monoclinic Ba4PI4Br (C2/m), (100)-plane biaxial strain: -0.8% by revPBE0 => theoretical smallest direct gap 3.160 eV
orthorhombic AlTaO4 (aluminum tantalate) (Cmmm), same cell size and shape as GaTaO4 by DFT-r2SCAN => theoretical smallest direct gap 2.461 eV
wurtzite GaSb (P63mc) by HISS => theoretical smallest direct gap 0.923 eV; vs observed: GaSb (P63mc): band gap = 0.84 eV (nanostructure, monochromated valence EELS onset)
CsPbBr3 (R-3c), +1.5% biaxial strain in the (0001) plane by DFT-PBEsol => theoretical smallest direct gap 1.742 eV
monoclinic GeSnS2Se2 (Pm), same cell size and shape as HfSnS2Se2 by r2SCAN+rVV10 => theoretical smallest direct gap 0.792 eV
rhombohedral Na3LuBr6 (R3), same cell size and shape as Na3LuCl6 by DFT-HSE06 => theoretical smallest direct gap 6.107 eV
tetragonal Zn2Hg3Te5 (I-4m2) by DFT-r2SCAN => theoretical smallest direct gap 0.243 eV
cubic SrCaAgSb (F-43m) by DFT-HSE06 => theoretical smallest direct gap 0.226 eV
trigonal Hf2TiS6 (P-3m1), (0001)-plane biaxial strain: +1% by revTPSS => theoretical smallest direct gap 0.678 eV
In4AlN5 (R3m), -1.5% uniaxial strain along [1-100] by DFT-HSE06 => theoretical smallest direct gap 0.939 eV, energy relative to the unstrained cell 1.775 meV/atom, uniaxial stress, positive in tension -2.586 GPa
monoclinic Ca2MoO5 (C2), at 6 gigapascals by DFT (LDA) => theoretical smallest direct gap 3.007 eV
tetragonal LiCd2GaS4 (I-42m) by HSE03 => theoretical smallest direct gap 2.849 eV, hole mass (harmonic mean over directions) 0.530 m_e, shear modulus (Hill average) 20.81 GPa, Young's modulus (Hill average) 54.93 GPa, elastic constant C11 67.86 GPa, elastic constant C12 38.79 GPa